Q: What does GAM give for In3GaN2As2 (Cm)?
A: The volume is 21.5 Å³/atom.

Q: What does RS-DDH+SOC give for NaZnSb (P6₃/mmc)?
A: The calculated smallest direct gap is 1.123 eV.

Task: estimate the LDA result for ordered Ti₀.₅Zr₀.₅ (P2₁/m) (keeping the TiTa lattice) (remark: doubtful: a control may not isolate what it is meant to, or may not be quite as described).
Answer: mean density of states in a window of roughly ±0.2 eV centred on E_F 1.232 states/eV per atom

Q: What does LC-ωPBE give for BaSrBiVO₆ (R3) (keeping the BaSrBiSbO₆ lattice) (remark: without LO-TO splitting)?
A: The highest Γ-point phonon frequency is 877 cm^-1.

Q: What does PBEsol give for Ag2PbTe3 (Imm2)?
A: The calculated bandgap energy is 0.00 eV.

Task: estimate the PBEsol result for Ti₃Zn₂Al (P4/mmm).
Answer: volume 15.1 Å³/atom

Task: estimate the r²SCAN result for NbNi2Si2 (I4/mmm).
Answer: mean density of states in a window of roughly ±0.2 eV centred on E_F 0.536 states/eV per atom

Q: What does LDA give for Cs2NaAt3 (P-3m1)?
A: The volume is 47.6 Å³/atom.

Q: What does PBEsol give for SrYAl₂ (Amm2)?
A: The theoretical density is 3.564 g/cc, the average nearest-neighbor distance is 2.950 angstrom, the lattice parameter a is 4.524 angstrom, the lattice parameter b is 3.824 angstrom, the lattice parameter c is 12.42 angstrom and the avg. NN distance at the Y site (6 neighbors) is 3.109 angstrom.

Q: What does MACE-MPA-0 (machine-learned potential) give for Hf₂InC (R3̄m)?
A: The ΔE_f is -0.73 eV per atom.

Task: estimate the MACE-MPA-0 (machine-learned potential) result for Nb3Au2 (I4/mmm).
Answer: volume 17.9 Å³/atom
As measured, Nb3Au2 (I4/mmm) has a volume of 17.34 Å³/atom (diffraction).

Q: What does HSE06+D3(BJ) give for ZrPt₂S₃Se₃ (P3m1)?
A: The volume is 19.4 Å³/atom.

Task: estimate the SevenNet-l3i5 (machine-learned potential) result for SrTiP₂O₈ (P3̄).
Answer: lowest Γ-point phonon frequency excluding acoustic modes (imaginary reported as negative) 37.53 cm^-1

Task: estimate the optB88-vdW result for NaCdPO₄ (I4̄).
Answer: calculated bandgap energy 3.00 eV

Task: estimate the PBEsol result for B2 TiRu (Pm-3m) (-1.5% uniaxial strain along [111]).
Answer: volume 14.1 Å³/atom
In experiments on unstrained TiRu (Pm-3m), the volume is 14.42 Å³/atom (diffraction).

Task: estimate the HSE06 result for MnFe₃ (Pm3̄n).
Answer: net magnetization 3.15 μB per atom

Q: What does LDA give for AsTe₂ (C2/m) (applied [001]–[010] shear of +1.5%)?
A: The lowest Γ-point phonon frequency excluding acoustic modes (imaginary reported as negative) is 46.92 cm^-1.

Q: What does MS-PBEl give for ScLiGa₂ (R3̄m) (keeping the ScCuGa₂ lattice)?
A: The mean density of states in a window of roughly ±0.2 eV centred on E_F is 0.377 states/eV per atom and the mean Fermi velocity ⟨v_F⟩ is 5.815 10⁵ m/s.

Q: What does r²SCAN give for Ir₄SbAs₃Se₄ (R3)?
A: The theoretical density is 10.78 g/cc, the average nearest-neighbor distance is 2.480 angstrom, the lattice parameter a is 8.595 angstrom, the lattice parameter c is 10.34 angstrom, the average bond length from Sb to its 4 closest atoms is 2.558 angstrom and the average bond length from As to its 4 closest atoms is 2.477 angstrom.

Task: estimate the PBEsol result for Al2NP (Pmn21) (+2% biaxial strain in the (001) plane).
Answer: volume 15.0 Å³/atom

Q: What does r²SCAN give for Cd2HfSnO6 (R3) (-1.5% biaxial strain in the (0001) plane)?
A: The strain energy per atom is 6.150 meV atom⁻¹ and the average in-plane stress (tensile positive) is -5.260 GPa.

Q: What does PBEsol give for Ca₂AgAlS₄ (I4̄2m)?
A: The volume is 25.2 Å³/atom.

Q: What does rMS-RPBEl give for Mn₆ZnGaSn₄ (P6/mmm) (remark: doubtful: it includes the strain energy of another functional's geometry)?
A: The ΔE_f is 0.03 eV per atom.

Q: What does PET-OMAD-S (machine-learned potential) give for CuGePTe (R3m)?
A: The shear modulus (VRH average) is 14.60 GPa, the Hill-averaged Young's modulus is 40.81 GPa, the C11 is 79.16 GPa, the C12 is 62.93 GPa, the C13 is 50.91 GPa and the C33 is 111.2 GPa.

Q: What does PBEsol give for alpha-FeSi₂ (under uniaxial strain of +2% in the [001] direction)?
A: The mean density of states in a window of roughly ±0.2 eV centred on E_F is 0.405 states/eV per atom, the mean Fermi velocity ⟨v_F⟩ is 2.584 10⁵ m/s, the strain energy per atom is 6.216 meV atom⁻¹ and the σ (uniaxial, tension positive) is 8.137 GPa.

Task: estimate the r²SCAN result for ordered Zr₃.₅Ti₀.₅CN (Imm2).
Answer: theoretical density 6.324 g/cc, average nearest-neighbor distance 2.229 angstrom, lattice parameter a 6.645 angstrom, lattice parameter b 7.743 angstrom, lattice parameter c 7.538 angstrom and average bond length from Zr to its 3 closest atoms 2.290 angstrom

Task: estimate the PET-MAD-S 1.6 (machine-learned potential) result for MoO3 (P63).
Answer: lowest Γ-point phonon frequency excluding acoustic modes (imaginary reported as negative) 141.8 cm^-1

Task: estimate the optB88-vdW result for PtAuAgIn (P4₂/mmc).
Answer: calculated bandgap energy 0.00 eV

Task: estimate the r²SCAN+D3(BJ) result for ordered InSe₀.₂₅S₀.₇₅ (Cm) (+1% biaxial (100) strain at constant perpendicular cell length).
Answer: average nearest-neighbor distance 2.549 angstrom, minimum distance from S to its nearest neighbors 2.529 angstrom and first-shell S bond distance (max.) 2.543 angstrom

Task: estimate the PBEsol result for Rb2VF4 (I4/mmm).
Answer: ΔE_f -2.64 eV per atom

Task: estimate the BLYP result for LaYGa₂Al₂ (P3̄m1).
Answer: calculated bandgap energy 0.00 eV

Q: What does r²SCAN give for Al₄NAs₂Sb (I4̄)?
A: The ΔE_f is -0.56 eV per atom.